DFT results

NbYO4 [I41/amd, No. 141] was studied in r2SCAN, where its mean atomic volume equals 14.6 Å³/atom. In the lab, NbYO4 (C2/c) shows a volume of 12.22 Å³/atom (diffraction).

Within r2SCAN+rVV10, InCdAsS [R3m, No. 160] is found to have a mean atomic volume of 26.7 Å³/atom.